RbCdIrCl₆(112̄0) slab (space group P312, no. 149), film thickness 13.0 Å / r2SCAN+rVV10 / electron affinity 5.17 eV
Cs₆AlSb₃(010) slab (space group P2₁/m, no. 11), film thickness 6.4 Å / PBEsol / electron affinity 1.50 eV
BaCuBSe₃(001) slab (space group C2/m, no. 12), film thickness 14.1 Å / HSE06 / electron affinity 3.08 eV
Cu2InAlTe4 (space group I-4), (100) surface, 6.1 Å film / HSE06 / electron affinity 3.78 eV
KZn4P3 (space group R-3m), (11-20) surface, 6.0 Å film / r2SCAN / electron affinity 3.55 eV
SnGeSeTe (space group Pm), sheet, 1 layer / rSCAN (remark: doubtful) / electron affinity 3.39 eV
cesium bromide(112̄0) slab (space group P6₃/mmc, no. 194), film thickness 12.4 Å / PBEsol / electron affinity 1.37 eV
calcium silicon nitride(110) slab (space group I4̄2d, no. 122), film thickness 9.2 Å / r2SCAN+D3(BJ)-ATM / electron affinity 1.42 eV
Na₂ZnPH(100) slab (space group P2₁/m, no. 11), film thickness 17.9 Å / PBEsol / electron affinity 1.09 eV
LaNbO4 (space group P2/c), (010) surface, 11.3 Å film / HSE06 / electron affinity 2.62 eV
germanium monosulfide(112̄0) slab (space group R3m, no. 160), film thickness 5.6 Å / PBEsol / electron affinity 4.11 eV [experiment: GeS (Pnma): electron affinity 4.11 eV (photoemission ionisation energy minus band gap)]
Te₂As₂S (space group R3̄m, no. 166), 2D sheet, 1L / HSE12s / electron affinity 3.82 eV
CdTe (space group Pnma), (100) surface, 14.1 Å film / PBEsol / electron affinity 4.77 eV [experiment: CdTe (F-43m): electron affinity 4.28 eV]
Ca2MnI6 (space group R-3), sheet, 2 layers / r2SCAN+rVV10 / electron affinity 3.46 eV
YWN₃(001) slab (space group C2/c, no. 15), film thickness 11.6 Å / TM / electron affinity 3.81 eV
FeBi₂HfO₆(010) slab (space group P2₁/c, no. 14), film thickness 6.0 Å / r2SCAN+rVV10 / electron affinity 3.50 eV
Lu₂ZrO₅(001) slab (space group Cmcm, no. 63), film thickness 10.7 Å / PBEsol / electron affinity 1.39 eV
Ga₂PBi(110) slab (space group I4̄2d, no. 122), film thickness 8.3 Å / MGGAC / electron affinity 3.85 eV
ordered Cd₀.₅Zn₀.₅S₀.₇₅Se₀.₂₅(112̄0) slab (space group R3m, no. 160), film thickness 6.0 Å / PBEsol / electron affinity 3.96 eV
Al₆PAs₅(010) slab (space group Cm, no. 8), film thickness 18.0 Å / PBEsol / electron affinity 4.53 eV
InSiS₃ (space group C2/m, no. 12), 2D sheet, 2L / mTASK / electron affinity 3.80 eV
CsHS2O7 (space group P-1), (001) surface, 8.6 Å film / LDA / electron affinity 1.87 eV
Ge2Si3 (space group C2/c), (100) surface, 8.7 Å film, hydrogen-capped / N12-SX / electron affinity 2.98 eV
PbB2Se4 (space group I422), (100) surface, 14.8 Å film / HISS+SOC / electron affinity 4.59 eV
InGeI₃(110) slab (space group Cmcm, no. 63), film thickness 16.5 Å / r2SCAN (remark: doubtful: the cells may differ in a second way, such as a distortion that only some of them made, so their differences needn't come from the stated change) / electron affinity 3.74 eV
RuTlTeO6 (space group P312), (11-20) surface, 7.9 Å film / HSE06 (remark: doubtful) / electron affinity 6.10 eV
Zn2OSe (space group I-42d), (110) surface, 7.2 Å film / PBEsol+D3(BJ) / electron affinity 4.37 eV
Ga₂GeS(110) slab (space group I4̄2d, no. 122), film thickness 4.0 Å / PBEsol / electron affinity 3.79 eV
CsAg₃Se₂(100) slab (space group C2/m, no. 12), film thickness 15.2 Å / HSE06 / electron affinity 3.27 eV
ordered Ga₀.₅Al₀.₅As₀.₅Sb₀.₅(010) slab (space group Pmc2₁, no. 26), film thickness 7.2 Å / TASK / electron affinity 3.66 eV
ordered ZrSnS₃.₅Se₀.₅ (space group Pm, no. 6), 2D sheet, 1L / vdW-DF2 (remark: doubtful) / electron affinity 6.43 eV
TiSnPt2Se8 (space group Cm), sheet, 2 layers / r2SCAN+D3(BJ) / electron affinity 4.95 eV